Computed values

Formula; Space group; System; Method; Remark; Result; observed
TlCaSbCl6; P312; -; PET-OMat-S (machine-learned potential); -; "second-order elastic constant C44 5.33 GPa; isotropic Poisson ratio (VRH) 0.335; longitudinal wave velocity of the polycrystalline aggregate 2.574 km s⁻¹; vt (polycrystal) 1.282 km s⁻¹; Debye temperature from elastic constants 132.1 K"; -
C18H10Cl2; P-1; -; DD-PBE0; -; calculated energy gap 2.5 eV; -
Al4PAsSb2; Cm; -3% uniaxial strain along [001]; GGA-PBEsol; -; me* 0.37 mₑ; -
BiSbSi2O7; C2, No. 5; -; GGA-PBEsol; -; V/N 14 A^3/atom; -
Pt4Te; P-421c; -; PET-OMat-S (machine-learned potential); -; formation enthalpy 0.0 eV atom⁻¹; -
strontium iron niobium oxide Sr2FeNbO6; C2/m, No. 12; +2.4% strain along the [010] axis, no transverse cell relaxation; HSE06; not the ground state; calculated energy gap 2.7 eV; unstrained Sr2FeNbO6 (cubic double perovskite, Fm-3m): band gap = 2.06 eV
Fe-Mn compound Fe3Mn2; I4/mmm, No. 139; -; PBEsol+SOC; -; "DOS within ~0.2 eV of EF 1.256 states/eV per atom; maximum site-projected spin moment 2.130 μB; maximum absolute m_orb over all atomic sites 0.045 μB"; -
Pb2SiO4; Pnma, No. 62; -; SevenNet-0 (machine-learned potential); -; V/N 16 A^3/atom; Pb2SiO4 (C2): volume = 16.01 Å³/atom (diffraction)
PbCd2Se2Te; P3m1; -; HSE06; -; calculated energy gap 0.3 eV; -
Sc2In2Sb3F3; C2; -; r²SCAN; -; V/N 26 A^3/atom; -
Co-Pt compound CoPt4; I4/mmm, No. 139; -; EAM (force field); without LO-TO splitting; highest Γ-point phonon frequency 234 1/cm; -
Ir-Co-Pd-Ga compound IrCo2PdGa4; C2, No. 5; -; HSEsol; doubtful: it includes the strain energy of another functional's geometry; relative energy vs. R-3m ordering 0.985 meV atom⁻¹; -
SnCo2SeS2; C2/m, No. 12; -; PET-OMat-S (machine-learned potential); -; "Hill-averaged shear modulus GH 34.23 GPa; aggregate Young's modulus Y (VRH) 88.03 GPa; isotropic Poisson ratio (VRH) 0.286; longitudinal wave velocity of the polycrystalline aggregate 4.342 km s⁻¹; vt (polycrystal) 2.377 km s⁻¹; Debye temperature from elastic constants 304.8 K"; -
silver chromium titanium selenide Ag2Cr2TiSe6; P-31m, No. 162; -; rMS-RPBEl; -; maximum site-projected spin moment 3.011 μB; -
CuAl2PSe2; I-4m2, No. 119; -; LDA; -; lowest Γ-point phonon frequency excluding acoustic modes (imaginary reported as negative) 66.44 1/cm; -
sodium copper indium selenide NaCuIn2Se4; I-42m, No. 121; -; HSE06; -; calculated energy gap 1.1 eV; -
hafnium magnesium carbide Hf2MgC; Cmcm, No. 63; cell parameters taken from Hf2ZnC; r²SCAN; -; DOS within ~0.2 eV of EF 0.471 states/eV per atom; -
tantalum niobium indium boride TaNbInB; P-3m1, No. 164; cell parameters taken from TaNbInC; LDA; -; DOS within ~0.2 eV of EF 0.226 states/eV per atom; -
Li2MgSi; F-43m; -; AM05; -; V/N 16 A^3/atom; -
Sb2Ga2NAs3; P3m1, No. 156; -; SevenNet-0 (machine-learned potential); without LO-TO splitting; highest Γ-point phonon frequency 299 1/cm; -
Ta-Nb-Ni compound TaNbNi; P4/nmm, No. 129; cell parameters taken from TaNbPd; r²SCAN; -; "⟨dNN⟩ 2.743 Å; mean Ni-site bond distance (CN = 14) 2.900 Å"; -
Cs2CuCl3Br; I4mm; -; EV93; -; DOS within ~0.2 eV of EF 0.519 states/eV per atom; -
C3H3IO2; Cmce, No. 64; under 2 GPa pressure; rVV10; -; me* 1.85 mₑ; -
CaMoF6; Fm-3m; -; PET-OMat-S (machine-learned potential); -; "Hill-averaged shear modulus GH 21.82 GPa; aggregate Young's modulus Y (VRH) 57.95 GPa; second-order elastic constant C11 142.8 GPa; second-order elastic constant C12 12.70 GPa; second-order elastic constant C44 8.25 GPa; isotropic Poisson ratio (VRH) 0.328"; -
titanium iridium silicide TiIrSi; Pnma, No. 62; under 5 GPa pressure; LDA; -; DOS within ~0.4 eV of EF 0.644 states/eV per atom; -
Nb-Co-Ag compound Nb2Co3Ag2; R3m, No. 160; -; r²SCAN; -; formation enthalpy 0.4 eV atom⁻¹; -
molybdenum vanadium silicide Mo2VSi2; P4/mbm, No. 127; -1.2% (001) biaxial strain; r²SCAN; -; V/N 14 A^3/atom; -
Ru-In compound RuIn2; P4/mmm, No. 123; -; SCAN+rVV10; -; V/N 21 A^3/atom; -
U-Co-Sn compound UCo4Sn; F-43m, No. 216; -; LDA; -; calculated energy gap 0.0 eV; -
C8H10; Pbca; -1.5% biaxial strain in the (100) plane; HSEsol; -; calculated energy gap 6.9 eV; -
magnesium cadmium telluride MgCdTe2; Pmn2_1, No. 31; -; MN15; -; calculated energy gap 3.2 eV; -
Ir-Cu-Al compound Ir2Cu3Al3; P3m1, No. 156; +0.5% (0001) biaxial strain; r²SCAN; -; V/N 14 A^3/atom; -